Calculated properties

compound  space group  case  theory  remark  result  experiment
ordered Rb<sub>0.5</sub>Na<sub>0.5</sub>SnCl<sub>3</sub>  R3  -  r²SCAN  -  static k value 8  -
cubic BaFeO3  Pm-3m  -  v2-sregTM  -  magnetization M 0.7 Bohr magnetons per atom  saturation moment per atom 0.7 μB (cubic perovskite, powder, in a saturating field, magnetisation)
MoTiNb<sub>2</sub>  F-43m  -  PET-OMAD-S (machine-learned potential)  -  bulk elastic modulus 154 GPa  -
TlInZnSiTe4  I222  -  HSE  -  calculated E<sub>g</sub> (direct) 0.608 eV  -
ZrTi3N2  Imma  -  r²SCAN  -  lowest ω<sub>opt</sub>(Γ) (< 0 if imaginary) 68.79 cm-1  -
Ba<sub>3</sub>S<sub>2</sub>Te  P-3m1  -  AM05  -  formation enthalpy -1.9 eV per atom  -
SnAs<sub>2</sub>Te<sub>4</sub>  R-3m  -  DFT-LDA  -  calculated bandgap 0.0 eV  -
W<sub>3</sub>Ta<sub>2</sub>Hf  Cmm2  with the lattice vectors of TiTa<sub>2</sub>W<sub>3</sub>  GGA-PBEsol  -  electron-phonon resistivity at 300 K 23 uOhm cm  -
Ga<sub>5</sub>InP<sub>3</sub>Sb<sub>3</sub>  P3m1  (11-20) in-plane biaxial strain of -3%  r²SCAN  -  atomic volume 24 Å3/atom  -
ordered Na<sub>1.5</sub>Li<sub>0.5</sub>BF<sub>5</sub>  C2/m  -  r²SCAN  doubtful: the cell and its end members may not have kept one structure  ΔH<sub>mix</sub> relative to Li<sub>2</sub>BF<sub>5</sub> (I41/amd) and Na<sub>2</sub>BF<sub>5</sub> (I41/amd) -1.376 meV per atom  -
Fe<sub>3</sub>V  Pm-3m  [111] axis strained uniaxially by +1%  r²SCAN  doubtful  lowest ω<sub>opt</sub>(Γ) (< 0 if imaginary) 173.9 cm-1  -
TiZr<sub>2</sub>Sb  P4/mmm  -  r²SCAN  -  in-plane ρλ product 11.72 10⁻¹⁶ Ω m²; ρ × λ parallel to the c axis 10.77 10⁻¹⁶ Ω m²  -
InRbCs<sub>2</sub>F<sub>6</sub>  R-3  -  DFT-LDA  doubtful  reciprocal of the direction-averaged inverse hole effective mass 2.227 m_0  -
In4BiSb2Se  I-42m  +1% biaxial strain in the (100) plane  PET-OMAD-S (machine-learned potential)  -  atomic volume 35 Å3/atom  -
Ti<sub>2</sub>MgO<sub>4</sub>  Fd-3m  [001] axis strained uniaxially by -1%  DFT-LDA  -  density of electronic states g(E) within roughly 0.4 eV on either side of the Fermi level 0.579 states/eV per atom  -
SrMg<sub>3</sub>O<sub>4</sub>  Cmmm  -  DD-RSH-CAM  -  calculated E<sub>g</sub> (direct) 6.356 eV  -